Simulation summary

- delafossite LuAgO2: PET-OMat-S (machine-learned potential) lowest optical phonon at the zone centre (negative if imaginary) 75.08 cm⁻¹
- Cu: PBE density of states within about 0.2 eV of the Fermi level 0.308 states/eV per atom, mean Fermi velocity 10.76 10⁵ m/s, shear modulus (Hill average) 51.18 GPa, Young's modulus (Hill average) 136.9 GPa, elastic constant C11 176.3 GPa, elastic constant C12 123.0 GPa; vs lab value: shear modulus 46 GPa (99.90% pure), Young's modulus 130 GPa (fcc), C11 169 GPa (cubic, single crystal, 298 K, adiabatic), C12 121.4 GPa (fcc)
- Fe (I4/mmm): PBEsol volume 10.3 Å³ per atom; vs lab value: Fe (Im-3m): volume 11.77 Å³/atom (300 K, diffraction)
- cubic ZrN, (001) plane strained biaxially by +0.8%: LDA density of states within about 0.2 eV of the Fermi level 0.333 states/eV per atom, mean Fermi velocity 10.14 10⁵ m/s
- TaN (#194): PBE (remark: without LO-TO splitting) highest zone-center phonon 651 cm⁻¹
- B2 RuAl (#221): PBEsol lattice constant a 2.976 Å, density 8.069 g/cm³, mean distance to the nearest neighbour 2.577 Å, shortest distance from Al to its first shell of neighbours 2.577 Å, longest distance from Al to its first shell of neighbours 2.577 Å; vs lab value: a = 2.992 Å (quoted from Fleischer et al.), density 7.95 g/cm³ (B2)
- MgZnO2 (P3m1): r²SCAN formation energy -2.24 eV per atom
- Sn3SiO8 (C2): PBE hole mass (harmonic mean over directions) 2.323 m_e
- anatase-type ZrO2 (#141): TPSS (remark: doubtful: it includes the strain energy of another functional's geometry) energy relative to the fluorite structure -7.78 meV/atom
- LaLuAl2O6 (I-42m), +3% biaxial strain in the (001) plane: PBE (remark: doubtful) hole mass (harmonic mean over directions) 2.518 m_e
- GaAl7P8 (Pm), -2% uniaxial strain along [010]: PBEsol (remark: without LO-TO splitting) highest zone-center phonon 440 cm⁻¹
- GaAl5PAs5 (#8): r²SCAN mean distance from the Ga site to its 4 nearest neighbours 2.450 Å
- IrNiSi (#216): vdW-DF-cx volume 14.0 Å³ per atom
- ordered In0.75Ga0.25Se (#156): r2SCAN+D3(BJ) volume 28.2 Å³ per atom
- TiS2 (P63/mmc), -1.5% uniaxial strain along [0001], other dimensions held: LDA (remark: without LO-TO splitting) highest zone-center phonon 405 cm⁻¹
- MnFe2Co2 (Fmmm), -2% biaxial strain in the (001) plane: MEAM (force field) volume 11.3 Å³ per atom
- Ga4AlSbAs4 (#119): PBE+D3 formation energy -0.34 eV per atom
- LuSi2TaO8 (#119): r2SCAN+D3(BJ)-ATM (remark: doubtful) hole mass (harmonic mean over directions) 3.129 m_e
- GaAlNAs (#25), in the GaAlNP lattice: r²SCAN density of states within about 0.2 eV of the Fermi level 0.087 states/eV per atom
- Ti5Nb5Ge6 (#38), uniaxially strained by +2.4% along [100]: CHGNet 0.3.0 (machine-learned potential) volume 17.2 Å³ per atom
- ZrTiO4 (Cmmm), -1.6% biaxial strain in the (100) plane: PET-OMAD-S (machine-learned potential) (remark: without LO-TO splitting) highest zone-center phonon 802 cm⁻¹; vs lab value: unstrained ZrTiO4 (zirconium titanate, Zr/Ti disordered, Pbcn): highest zone-centre phonon 790 cm⁻¹ (powder, Raman spectroscopy)
- Sr2RuNbO6 (#123): MACE-MPA-0 (machine-learned potential) bulk modulus 153 GPa
- FeB (#62), uniaxially strained by -3% along [100]: PBEsol lattice constant a 5.157 Å, lattice constant b 3.004 Å, lattice constant c 3.964 Å, density 7.212 g/cm³, mean distance to the nearest neighbour 1.958 Å, shortest distance from Fe to its first shell of neighbours 2.095 Å; vs lab value: FeB (Pnma): a = 5.502, b = 2.948, c = 4.06 Å (300 K, diffraction, on the paper's own axes); unstrained FeB (Pnma): density 6.75 g/cm³
- MnFe3 (P-6m2): LDA density 9.541 g/cm³, mean distance to the nearest neighbour 2.366 Å, lattice constant a 2.417 Å, lattice constant c 7.654 Å, shortest distance from Fe to another atom 2.363 Å
- BaPbGe2O6 (#123): PBEsol bulk modulus 169 GPa
- ordered Al1.5Ga0.5O3 (#8): PBEsol lattice constant a 11.96 Å, lattice constant b 2.958 Å, lattice constant c 5.678 Å, density 4.201 g/cm³, mean distance to the nearest neighbour 1.800 Å, β of the conventional cell 103.8 °
- GeBiSbTe4, sheet, -1% in-plane uniaxial strain perpendicular to the shortest lattice vector: HSE06 calculated smallest direct gap 0.816 eV
- GeSi2N4 (#74), (001) plane strained biaxially by -1.6%: PBEsol volume 8.7 Å³ per atom
- defect chalcopyrite ZnGa2Se4: r²SCAN calculated band gap 2.02 eV; vs lab value: band gap 2.2 eV (defect chalcopyrite, 298 K, approximate)
- Ga2InN3 (#164): HSEsol calculated smallest direct gap 2.525 eV
- ordered CdSe0.5Te0.5 (#156), (0001) plane strained biaxially by -1.5%: PBE+D3 lowest optical phonon at the zone centre (negative if imaginary) 25.11 cm⁻¹
- HfTiWC (#187): PBE calculated band gap 0.00 eV